Hf7Os4Ir5Sn4 [R3m] / DFT-PBE / calculated energy gap: 0.00 eV
Cr2RuO6 [P42/mnm] / r2SCAN+U / cell volume per atom: 10.0 Å3/atom
Li3P7 [R3m] / PBEsol, harmonic / PBEsol frequency of the lowest zone-center optical mode (imaginary given as negative): 77 cm^-1 / ω_max(Γ) (PBEsol, no NAC): 471 cm^-1 / lowest cell-doubling zone-boundary phonon frequency from PBEsol (imaginary frequencies given as negative): -35 cm^-1 / GGA-PBEsol frequency of the leading phonon instability (negative, 0 if absent): -35 cm^-1 / ω_max (PBEsol phonons): 476 cm^-1
Al2Br6ClLi [P21] / r2SCAN+rVV10 / magnetization M: 0.00 Bohr magnetons per atom
F8GePd [C2], gap: HSE06, wavelength: 589, thickness: 500 / an independent-particle absorption spectrum (r2SCAN, shifted to HSE06's gap) / calculated blueshift of the optical absorption onset from the electronic band gap: 0.43 eV / spread in the absorption edge across light polarizations: 0.14 eV / α(589 nm): 0.00 per μm / theoretical maximum solar cell efficiency for a film 500 nm thick: 2.1 % / RI at 589 nm: 1.76 / 589 nm birefringence: 0.045
B8Fe4V [Immm] / DFT (r2SCAN) / magnetization M: 0.00 Bohr magnetons per atom
Ba2MnUO6 [Fm-3m] / r2SCAN+U / formation energy: -3.20 eV/atom
Au3O2Rb5 [Pbam] / r2SCAN+rVV10 / magnetization M: 0.00 Bohr magnetons per atom
AuK3Sn4 [Pmmn] / DFT (r2SCAN) / formation energy: -0.39 eV/atom
Eu3Ga5 [Cmcm] / DFT-PBE / cell volume per atom: 23.6 Å3/atom [experiment: Eu3Ga5 (Amm2): volume 24.16 Å³/atom (diffraction)]
CuPt-ordered AlInP2 [R3m] / r2SCANh / calculated smallest direct band-gap energy E_g,dir: 2.63 eV / mass density: 3.69 g/cm^3 / energy above the convex hull of competing phases: 30 meV per atom [experiment: Al0.5In0.5P (alloy, F-43m): smallest direct gap 2.69 eV (film, 5 K)]
Hg2IO [C2/c] / DFT (r2SCAN) / magnetization M: 0.00 Bohr magnetons per atom
Cr4H3O8 [Pm] / r2SCAN+U / formation energy: -1.94 eV/atom
GaPtTa [F-43m] / DFT-PBE / mass density: 13.30 g/cm^3 / E_coh: 6.01 eV/atom
C2NiU2 [I4/mmm], spin-paired calculation / DFT (r2SCAN) / incompressibility: 175 GPa
AgSTl [Cmcm], gap: HSE06, wavelength: 589, thickness: 500 / r2SCAN with independent particles and HSE06's gap / spread in the absorption edge across light polarizations: 0.44 eV / α(589 nm): 4.87 per μm / theoretical maximum solar cell efficiency for a film 500 nm thick: 22.9 % / independent-particle electronic dielectric constant: 8.94
AlCePt [Pnma] / DFT (r2SCAN) / mass density: 9.57 g/cm^3 / energy above the convex hull of competing phases: -36 meV per atom / E_coh: 5.53 eV/atom / density of states at the Fermi level: 0.93 per eV per atom
cobalt sulfarsenide [P213] / DFT (r2SCAN) / cell volume per atom: 14.3 Å3/atom [experiment: CoAsS (Pca21): volume 14.51 Å³/atom (diffraction)]
Ag3F7Ni2 [Immm] / r2SCAN+U / formation energy: -1.71 eV/atom
shandite Ni3S2Sn2 / DFT (r2SCAN) / occupied Ni d-band center: -2.22 eV
red lead [Pnnm] / r2SCAN+rVV10 / mass density: 9.13 g/cm^3 / energy above the convex hull of competing phases: 96 meV per atom / E_coh: 4.06 eV/atom [experiment: Pb3O4 (minium, P42/mbc): density 9.07 g/cm³ (298 K); Pb3O4 (tetragonal, P42/mbc): cohesive energy 3.3927 eV per atom (0 K)]
palladium(II) chloride [P-3] / r2SCAN+rVV10 / mass density: 4.29 g/cm^3 / energy above the convex hull of competing phases: 79 meV per atom / E_coh: 2.99 eV/atom [experiment: PdCl2 (phase not stated): density 4 g/cm³ (291 K), cohesive energy 2.83 eV per atom (heats of formation)]
B2GdOs2 [Fddd] / DFT (r2SCAN) / formation energy: -0.51 eV/atom
Na2WTcO6 [R3] / r2SCAN+rVV10 / largest atomic magnetic moment: 1.66 μ_B / saturation magnetic polarisation J_s: 0.00 T / E(lowest non-FM order) − E(FM): -3 meV per magnetic atom
magnesium hydroxyfluoride [P21/m] / vdW-DF3-opt2 / calculated smallest direct band-gap energy E_g,dir: 4.80 eV
B2N4Sc3 [P-1] / DFT (r2SCAN) / magnetization M: 0.00 Bohr magnetons per atom
AgCaYTe3 [R3m] / hybrid DFT (HSE06) / calculated smallest direct band-gap energy E_g,dir: 2.44 eV
Ga2Li2Sn5 [C2221] / the learned potential PET-MAD, at its own relaxed structure and not DFT's / MLIP-relaxed volume: 27.45 Å3/atom / formation energy from a machine learning potential at its own optimized geometries: -0.113 eV/atom / MLIP energy above competing phases (MLIP-relaxed structures): 86 meV per atom
HgO2Sr [R-3m] / r2SCANh / calculated smallest direct band-gap energy E_g,dir: 4.04 eV / calculated fundamental gap including spin–orbit effects: 3.72 eV / mass density: 6.61 g/cm^3 / energy above the convex hull of competing phases: -163 meV per atom
BBeTi [Pnma] / DFT-PBE / mass density: 3.87 g/cm^3 / energy above the convex hull of competing phases: 115 meV per atom / E_coh: 5.61 eV/atom / density of states at the Fermi level: 0.64 per eV per atom
thortveitite-type copper pyroarsenate / DFT (r2SCAN) / formation energy: -1.09 eV/atom
Cl12Mn7 [R-3] / DFT (r2SCAN) / magnetization M: 0.00 Bohr magnetons per atom